Q: What does DFT-PBEsol give for InAl₅Sb₆ (space group C222)?
A: The calculated smallest direct gap is 1.105 eV.

Q: What does DFT-PBE give for wurtzite zinc oxide (remark: doubtful)?
A: The mean electronic relative permittivity is 5.494.
Experimentally, ZnO (P63mc) has an electronic permittivity of 3.72.

Task: estimate the DFT (r2SCAN) result for CdZnS2 (space group P3m1) (-3% biaxial strain in the (0001) plane).
Answer: lowest optical phonon at the zone centre (negative if imaginary) 26.92 cm⁻¹, mean electronic relative permittivity 5.565 and long-wavelength refractive index (mean over directions) 2.359

Task: estimate the vdW-DF-C09 result for La₃LuO₄Cl₄ (space group I4mm) (remark: doubtful).
Answer: hole mass (harmonic mean over directions) 0.994 m_e

Task: estimate the RPBE result for a freestanding sheet of Ga₂SeS (-0.5% in-plane biaxial strain).
Answer: electron effective mass 0.20 m_e

Q: What does PBE+D3 give for Cd2ZnTe3 (space group Cm) (Cm order)?
A: The electron effective mass is 0.07 m_e.

Q: What does RPBE give for cubic strontium nickel molybdate?
A: The largest spin moment on one atom is 1.591 μB.
Measurements on Sr2NiMoO6 (I4/m) find an ordered moment of 1.92 μB (for Ni, 2 K, neutron powder diffraction).

Q: What does DFT (r2SCAN) give for Ba3Sn2 (space group P43212)?
A: The volume is 40 Å³/atom.

Task: estimate the DFT (r2SCAN) result for Fe₂Co₄InGe (space group R3̄m).
Answer: calculated band gap 0.0 eV

Task: estimate the DFT (r2SCAN) result for KRbAu₂ (space group Fm3̄m) (under biaxial strain of -2.4% in the (001) plane).
Answer: energy relative to the unstrained cell 3.404 meV/atom and mean in-plane stress, positive in tension -0.689 GPa

Task: estimate the PET-OMat-S (machine-learned potential) result for Ga₅AlAs₆ (space group Pm) (remark: without LO-TO splitting).
Answer: highest zone-center phonon 349 cm-1

Task: estimate the WC result for PdInSn₂ (space group P3̄m1).
Answer: formation energy -0.3 eV/atom